Crystal	Space group	System	observed	Theory	Remark	Result
Zr2TiPtSe8	P2/m	at 3 GPa	-	HSE06+D3(BJ)	-	density of states within about 0.4 eV of the Fermi level 0.072 states/eV per atom
tetragonal Sc3PtMn2	#123	-	-	MACE-MPA-0 (machine-learned potential)	without LO-TO splitting	highest zone-center phonon 208 cm-1
TiMnO3	R3c	-2.4% biaxial strain in the (0001) plane, other dimensions held	unstrained TiMnO3 (R3c): ordered moment = 3.9 μB (for Mn, at 2 K, by neutron diffraction)	r²SCAN	-	largest spin moment on one atom 4.367 μB; mean in-plane stress, positive in tension -12.39 GPa
monoclinic ScPb2TaO6	#14	at p = 6 GPa	-	optB88-vdW	doubtful: it includes the strain energy of another functional's geometry	enthalpy relative to the Fm-3m structure -27.34 meV/atom
cubic perovskite SrTaO3	#221	under biaxial strain of +4.5% in the (110) plane	-	AM05	-	volume 13.7 Å³/atom
trigonal WTiSiC3	#156	-	-	r²SCAN	-	elastic constant C33 406.6 GPa; elastic constant C44 16.45 GPa; Poisson's ratio (Hill average) 0.382
trigonal Pd2In3	#164	(10-10) plane strained biaxially by -3%, remaining dimensions unchanged	-	PBEsol	doubtful	energy relative to the unstrained cell 31.63 meV/atom
orthorhombic Cr2Se2ClI	#25	(001) plane strained biaxially by +3%, remaining dimensions unchanged	-	MVS	-	largest spin moment on one atom 3.306 μB
monoclinic TaNbN2	#8	-	-	revTPSS	doubtful: it includes the strain energy of another functional's geometry	formation energy -0.72 eV/atom
cubic Pd3Al	#225	-	-	optB86b-vdW	-	volume 14.7 Å³/atom
AuGaS2	I-42d	-	-	PET-OMat-S+D3(BJ) (machine-learned potential)	-	formation energy -0.42 eV/atom
monoclinic Co3Ru2Cu2	#12	-	-	r²SCAN	-	density of states within about 0.2 eV of the Fermi level 0.781 states/eV per atom; spin polarisation near the Fermi level -5.28 %; largest spin moment on one atom 1.960 μB